First-principles data

Task: estimate the MACE-MPA-0 (machine-learned potential) result for ZrW2CrN2 in P4mm.
Answer: volume 12.1 Å³ per atom

Task: estimate the r²SCAN result for NaLa2TlSe3S in C2/m (C2/m order with 50% unlike pairs).
Answer: volume 30.2 Å³ per atom

Task: estimate the r²SCAN result for CoPt2Ni3Si6 in P4mm, No. 99 (-1% uniaxial strain along [110]).
Answer: volume 12.4 Å³ per atom

Q: What does optB88-vdW give for Rh2CuAl3 in P4/mmm, No. 123?
A: The volume is 13.7 Å³ per atom.

Q: What does r²SCAN give for ordered Hf0.5Ti0.5Pd2 in Cmmm, No. 65?
A: The volume is 16.1 Å³ per atom.

Q: What does MACE-MPA-0 (machine-learned potential) give for LiPrS2 in R-3m, No. 166?
A: The volume is 22.6 Å³ per atom.

Task: estimate the r²SCAN result for Zr3Ti2Si3 in Cmcm, No. 63 (-1% biaxial strain in the (100) plane).
Answer: volume 17.8 Å³ per atom

Q: What does r²SCAN give for Ba4Mg4AsP3O2 in Amm2, No. 38 (-1.5% biaxial strain in the (010) plane)?
A: The volume is 22.0 Å³ per atom.

Task: estimate the PET-OMAD-S (machine-learned potential) result for Ga4N3P in R3m, No. 160 (at 4 GPa).
Answer: volume 12.9 Å³ per atom

Q: What does GGA-PBEsol give for Ca3Au2AgTl3 in P-62m (+3% biaxial strain in the (0001) plane)?
A: The volume is 24.2 Å³ per atom.

Task: estimate the rigid-ion Morse (force field) result for ZnSnO3 in R-3c, No. 167.
Answer: volume 11.4 Å³ per atom

Q: What does MACE-MPA-0 (machine-learned potential) give for Fe3B in Pnma, No. 62?
A: The volume is 9.8 Å³ per atom.

Q: What does LDA give for Rb2K2ZnP2 in R-3m, No. 166 (+1.2% uniaxial strain along [1-100])?
A: The volume is 33.4 Å³ per atom.

Q: What does r2SCAN+rVV10 give for Hf3Ta2Se9Te in P3m1, No. 156?
A: The volume is 24.5 Å³ per atom.

Task: estimate the rev-vdW-DF2 result for GaBNSb in P3m1, No. 156.
Answer: volume 15.6 Å³ per atom

Task: estimate the MACE-MPA-0 (machine-learned potential) result for VIrCoNi in Pmmm, No. 47.
Answer: volume 12.3 Å³ per atom

Task: estimate the PET-OMAD-S (machine-learned potential) result for Ge5SnSe4Te2 in Pmm2.
Answer: volume 23.7 Å³ per atom

Measurements on Ta2SnO6 (Cc) at ambient pressure find a volume of 12.85 Å³/atom (diffraction).
Q: What does r²SCAN give for Ta2SnO6 in C2/c, No. 15 (at 5 GPa)?
A: The volume is 12.5 Å³ per atom.

Task: estimate the HSE06 result for Ga2BPAs2 in Imm2 (+1% biaxial strain in the (001) plane).
Answer: volume 18.8 Å³ per atom

Task: estimate the r2SCAN+rVV10+SOC result for C4Cl3CoO4Si in R3, No. 146.
Answer: volume 18.4 Å³ per atom

Q: What does GGA-PBEsol give for Zr4GaSiC2 in P-6m2, No. 187?
A: The volume is 16.2 Å³ per atom.

Task: estimate the mBEEF result for 3R-ScAgO2.
Answer: volume 14.1 Å³ per atom

Q: What does PBEsol+D3(BJ) give for MgCdZnHgS4 in Pmm2?
A: The volume is 22.2 Å³ per atom.

Experimentally, W (Im-3m) has a volume of 15.85 Å³/atom (diffraction).
Q: What does LDA give for W in Fm-3m, No. 225?
A: The volume is 15.6 Å³ per atom.